GaPSe4 (I-4)
functional: PET-OMat-S (machine-learned potential)
volume per atom: 28.2 Å³/atom

cubic Laves phase SrPd2
functional: DFT-PBEsol
volume per atom: 19.7 Å³/atom
lab value: volume = 19.97 Å³/atom (diffraction)

B2AsSb (R3m)
functional: MACE-MPA-0 (machine-learned potential)
volume per atom: 16.2 Å³/atom

Fe2CoMn (P4/mmm)
functional: MEAM (force field)
volume per atom: 11.8 Å³/atom

Cd3Ag3In2 (Fmmm)
functional: DFT-PBEsol
volume per atom: 19.5 Å³/atom

ordered Ge0.7Sn0.2Si0.1 (Imm2)
functional: DFT-PBE
volume per atom: 26.0 Å³/atom

cubic Sr2NiWO6 (Fm-3m)
functional: DFT-r2SCAN
volume per atom: 12.3 Å³/atom
lab value: Sr2NiWO6 (I4/m): volume = 12.22 Å³/atom (diffraction)

TiO2 (P6_222)
functional: DFT-PBEsol
volume per atom: 19.8 Å³/atom
lab value: TiO2 (P42/mnm): volume = 10.39 Å³/atom (300 K, diffraction)

SrTiO3 (P4/mbm)
functional: DFT-PBEsol
volume per atom: 11.8 Å³/atom
lab value: SrTiO3 (Pm-3m): volume = 11.91 Å³/atom (diffraction)

BN (F-43m)
functional: DFT-r2SCAN
volume per atom: 5.9 Å³/atom
lab value: volume = 5.91 Å³/atom (diffraction)

Zn2CdHg3Te6 (Cm)
functional: DFT (LDA)
volume per atom: 31.6 Å³/atom

HfO2 (P4_2/nmc)
functional: DFT-PBEsol
volume per atom: 10.8 Å³/atom
lab value: HfO2 (P21/c): volume = 11.53 Å³/atom (diffraction)

MgZnO2 (P3m1)
functional: DFT-PBE
volume per atom: 12.3 Å³/atom

AgInTe2 (I-42d)
functional: DFT-r2SCAN
volume per atom: 34.1 Å³/atom
lab value: volume = 33.02 Å³/atom (diffraction)

TiSi3O8 (Immm)
functional: DFT-PBEsol
volume per atom: 8.5 Å³/atom

ordered ZnS0.5Se0.5 (P3m1)
functional: Stillinger-Weber (force field)
volume per atom: 21.4 Å³/atom